Compound & Symmetry & Case & Functional & Computed direct gap E$_{g}$,dir [eV] & experimental value \\
\hline
ZrTiO4 & Pc & on the lattice of HfZrO4 & HSE & 4.441 & unstrained ZrTiO4 (alloy, Pbcn): band gap = 3.65 eV (diffuse reflectance at room temperature) \\
K$_{2}$Ca$_{2}$AsBi & No. 99 & with the lattice vectors of K$_{2}$Ca$_{2}$AsSb & PBE0@PBE & 2.243 & - \\